We ran r2SCAN on As1 Ga3 P1 Sb1 (space group P3m1) (-2% [0001] uniaxial strain) and found that its calculated band gap is 0.00 eV.
We ran LDA on N3 Sc2 (space group P-3m1) (remark: doubtful: it relaxed to a cell whose proportions differ from the given one's by over 8%) and found that its D(E) averaged from about 0.2 eV below to about 0.2 eV above EF is 0.878 states/eV per atom.
We ran PET-OMat-S (machine-learned potential) on Co3 Ni2 Ti1 (space group Amm2) (remark: without LO-TO splitting) and found that its highest-frequency Γ mode without LO–TO splitting is 278 1/cm.
When C4 Zr5 (space group R-3m) is calculated with rev-vdW-DF2 (remark: doubtful: it includes the strain energy of another functional's geometry), the E_form is -0.89 eV atom⁻¹.
When ordered Sn0.25Ge0.5Si0.25O2 (space group Cmmm) (-1.6% [010] uniaxial strain) is calculated with rigid-ion Morse (force field), the average volume per atom is 9.6 Å³/atom.
As measured, unstrained AuCu (P4/mmm) has a volume of 14.39 Å³/atom (diffraction). When tetra-auricupride (AuCu) (biaxially strained by -3% in the (100) plane) is calculated with r²SCAN+SOC, the average volume per atom is 14.4 Å³/atom.
We ran r2SCAN on ordered YPt5Al1.5Ga0.5 (space group Amm2) and found that its E_form is -1.09 eV atom⁻¹.
We ran r2SCAN on La4 Pd1 Pt3 Si4 (space group C2) (biaxially strained by +1% in the (001) plane) and found that its calculated band gap is 0.00 eV.
We ran r2SCAN on Br6 Nb1 V1 (space group Fm-3m) (1 GPa) and found that its average volume per atom is 33.8 Å³/atom.
When C4 W1 Zr4 (space group I4/m) is calculated with vdW-DF-C09, the D(E) averaged from about 0.2 eV below to about 0.2 eV above EF is 0.407 states/eV per atom.
When ordered Mg0.5Zn0.5HfPt2 (space group R-3m) (+2.4% [0001] uniaxial strain) is calculated with r²SCAN+SOC, the average volume per atom is 16.7 Å³/atom.
When Ga7 Ti1 (space group Fm-3m) is calculated with HSE06 (remark: without LO-TO splitting), the highest-frequency Γ mode without LO–TO splitting is 208 1/cm.